Computed values

orthorhombic AgInCuSn in Pmn2₁, orthorhombic (+1.2% [100]/[010] shear strain) was studied in DFT-PBEsol, where its density of states within about 0.2 eV of the Fermi level equals 0.357 states/eV per atom, its energy relative to the unstrained cell equals 0.291 meV/atom and its shear stress equals 0.378 GPa.

W3Mo5N8 in Pmm2 (Pmm2 order with 31% unlike pairs) was studied in r2SCAN+SOC, where its density of states within about 0.4 eV of the Fermi level equals 0.349 states/eV per atom.

tetragonal TaMo₃ in P4/mmm, tetragonal was studied in DFT-PBE, where its density equals 11.92 g/cm³ and its mean distance to the nearest neighbour equals 2.757 Å.

RuCd2Al in Pm was studied in DFT-PBE, where its density of states within about 0.2 eV of the Fermi level equals 0.686 states/eV per atom.

hexagonal Ca₃Ag₃PAs₂ in P6̄, hexagonal was studied in DFT-PBEsol, where its lattice constant a equals 7.037 Å, its lattice constant c equals 4.218 Å, its density equals 5.735 g/cm³, its mean distance to the nearest neighbour equals 2.752 Å, its shortest distance from Ca to its first shell of neighbours equals 2.927 Å and its longest distance from Ca to its first shell of neighbours equals 3.698 Å.

Within SevenNet-l3i5 (machine-learned potential), antifluorite Mg2Sn in Fm-3m (at 8 GPa) is found to have a volume of 22.9 Å³/atom. In experiments on Mg2Sn (Fm-3m) at ambient pressure, the volume is 25.80 Å³/atom (diffraction).

cubic Y₂O₃ was studied in HSE06@PBE, where its calculated band gap equals 5.70 eV. Measurements on it find a band gap of 5.7 eV.

Within PW91, an atomically thin sheet of PtO₂ is found to have an ionization energy of 7.22 eV.

Within DFT-PBEsol, trigonal CdZnO₂ in P3m1, trigonal (ε_[0001] = -0.75%, uniaxial) is found to have a lattice constant a of 3.396 Å, a lattice constant c of 16.74 Å, a density of 6.249 g/cm³, a mean distance to the nearest neighbour of 2.046 Å, a shortest distance from Zn to its first shell of neighbours of 1.942 Å and a longest distance from Zn to its first shell of neighbours of 2.034 Å.

orthorhombic Mg₂CdPb in Pmm2, orthorhombic ((100) biaxial strain, ε = -3%) was studied in DFT-PBE, where its lattice constant a equals 3.586 Å, its lattice constant b equals 5.184 Å, its lattice constant c equals 5.234 Å, its density equals 6.286 g/cm³, its mean distance to the nearest neighbour equals 3.133 Å and its shortest distance from Cd to its first shell of neighbours equals 3.104 Å.

Within DFT-PBEsol, cubic RbAlO₂ in Fd3̄m, cubic ((111) biaxial strain, ε = +1.6%) is found to have a calculated band gap of 3.16 eV.

Within PET-OMat-S (machine-learned potential), tetragonal CrMoC in I4̄m2, tetragonal is found to have a shear modulus (Hill average) of 129.4 GPa, a Young's modulus (Hill average) of 320.6 GPa, an elastic constant C11 of 535.3 GPa, an elastic constant C12 of 101.6 GPa, an elastic constant C13 of 106.1 GPa and an elastic constant C33 of 252.2 GPa.